Calculated properties

| Compound | Symmetry | observed | Functional | Rigidity modulus [GPa] | Young's modulus E [GPa] |
|---|---|---|---|---|---|
| K3Mg3SbAs2 | Cmme | - | r2SCAN+rVV10 | 18 | 45 |
| NdScSi | I4/mmm | - | r2SCAN+rVV10 | 49 | 121 |
| La3CSb | Pnma | - | DFT (r2SCAN) | 28 | 73 |
| rhombohedral Sc3V2C4 | R-3m | - | DFT (r2SCAN) | 80 | 202 |
| cubic Ba2YNbO6 | Fm-3m | Young's modulus = 217 GPa (nanoindentation) | DFT (PBEsol) | 82 | 207 |
| rhombohedral Fe6Al7 | R-3m | - | DFT (r2SCAN) | 82 | 204 |
| tetragonal TaGaAs | P4/nmm | - | DFT (PBEsol) | 90 | 227 |
| tetragonal Pt3Ga5 | I4/m | - | DFT (r2SCAN) | 35 | 97 |
| orthorhombic Ta2MnSi6 | Immm | - | DFT (r2SCAN) | 153 | 353 |
| orthorhombic KLa2Te3 | Immm | - | r2SCAN+rVV10 | 23 | 58 |
| orthorhombic La2Pd4Zn3 | Cmce | - | DFT (r2SCAN) | 30 | 82 |
| monoclinic In2Ge2O7 | P21/c | - | r2SCAN+rVV10 | 55 | 146 |
| Ba5FeMo4O20 | I41/a | - | r2SCAN+U | 24 | 65 |
| tetragonal LaCo2B2 | I4/mmm | - | DFT (r2SCAN) | 88 | 219 |
| tetragonal Hf4Ta2Mo4Pb3 | P4/mmm | - | DFT (r2SCAN) | 31 | 84 |
| cubic Cu4Al6P16S | Fd-3m | - | r2SCAN+rVV10 | 36 | 95 |
| chalcopyrite MgGeAs2 | - | - | r2SCAN+rVV10 | 29 | 75 |
| orthorhombic La2Cu9Ti8Ru4O36 | Immm | - | DFT (r2SCAN) | 100 | 262 |
| hexagonal MnAs | P63/mmc | - | DFT (r2SCAN) | 43 | 108 |
| tetragonal CsBaCa2SiAs | P4/nmm | - | DFT (r2SCAN) | 14 | 36 |
| tetragonal ordered In0.5Al0.5Se | I4/mcm | - | r2SCAN+rVV10 | 27 | 65 |
| NiCuZnGa | F-43m | - | DFT (r2SCAN) | 45 | 123 |
| orthorhombic Y3Ge2Sb | Pmmn | - | DFT (r2SCAN) | 44 | 110 |
| monoclinic LiGeO2F | C2/m | - | r2SCAN+rVV10 | 76 | 189 |